crystal; symmetry; system; method; work function [eV]; measured
rhombohedral Y₂Ir₃Al (01-12) surface; R-3m; top layer IrAl, then Y; r²SCAN; 4.24; -
A15 V₃Co (110) surface; -; top layer V, then Co; r²SCAN; 3.79; -
rhombohedral scandium trialuminide (ScAl₃); R-3m; (0001) slab, top layer ScAl₃, then ScAl₃; r²SCAN; 4.37; -
B2 nickel monoaluminide (100) surface; Pm-3m; top layer Ni, then Al; r²SCAN; 4.65; NiAl (Pm-3m): work function = 4.8 eV (single crystal, (110) face)
Sc6SeS5; C2/m; (010) surface, ending in Sc2SeS over Sc2S2; r²SCAN; 2.98; -
tetragonal Sc₄Ni₃Zn (101) surface; P4/mmm; top layer half a plane of Ni, then 2 Sc; r²SCAN; 3.29; -
tetragonal Hf₂Pd (001) surface; I4/mmm; top layer half a plane of Pd, then Hf; r²SCAN; 4.37; -
orthorhombic Mg₂RhZn (001) surface; Cmcm; top layer Zn, then Mg₂Rh; r²SCAN; 3.68; -
hexagonal EuAgP (10-12) surface; P6₃/mmc; top layer AgP, then 2 Eu; r²SCAN; 3.27; -
monoclinic Y₄Ni₆Al₂₃ (20-1) surface; C2/m; top layer Al, then YNi; r²SCAN; 3.85; -
tetragonal YCoC (101) surface; P4₂/mmc; top layer Co, then Y; r²SCAN; 2.91; -
orthorhombic NaAuIn₂ (001) surface; Cmcm; top layer In, then In; r²SCAN; 4.03; -